First-principles data

At the v2-sregTM level, YPd5Se (space group P4/mmm, #123) (-1.5% [001] uniaxial strain) (remark: doubtful: the k-mesh, or the interpolation on it, may be too coarse) shows a density of states within about 0.2 eV of the Fermi level of 0.463 states/eV per atom.

At the WC level, W (space group Pm-3n) shows a density of states within about 0.2 eV of the Fermi level of 0.309 states/eV per atom.

According to HSE06, HfFe5 (space group F-43m) (+2% biaxial strain in the (001) plane) has a density of states within about 0.2 eV of the Fermi level of 0.191 states/eV per atom, a spin polarisation near the Fermi level of 44.46 % and a largest spin moment on one atom of 3.163 μB.

At the r2SCAN level, La2CoAg (space group P2_1/m, #11) (+1.5% [010] uniaxial strain) shows a density of states within about 0.2 eV of the Fermi level of 0.691 states/eV per atom.

At the optB88-vdW level, omega-phase titanium (remark: doubtful: the average over energy may be far from the value at the Fermi level itself, and can even change the other way) shows a density of states within about 0.2 eV of the Fermi level of 1.071 states/eV per atom.

At the AM05 level, ordered Ta0.5Nb0.5Rh3 (space group P4/mmm, #123) (-4.5% equibiaxial strain in (001), other strain components zero) shows a density of states within about 0.2 eV of the Fermi level of 0.476 states/eV per atom.

At the HSE06 level, Ca2LaPt2PdGa3 (space group Amm2, #38) (under 3 GPa pressure) shows a density of states within about 0.2 eV of the Fermi level of 0.464 states/eV per atom.

According to r2SCAN, CaCo2As2 (space group I4/mmm) has a density of states within about 0.2 eV of the Fermi level of 0.433 states/eV per atom, a spin polarisation near the Fermi level of 14.31 %, a largest spin moment on one atom of 0.867 μB and an orbital moment of the most magnetic element of 0.025 μB. Measurements on CaCo2As2 (I4/mmm) find an ordered moment of 0.37 μB (for Co, 10 K, saturation magnetisation).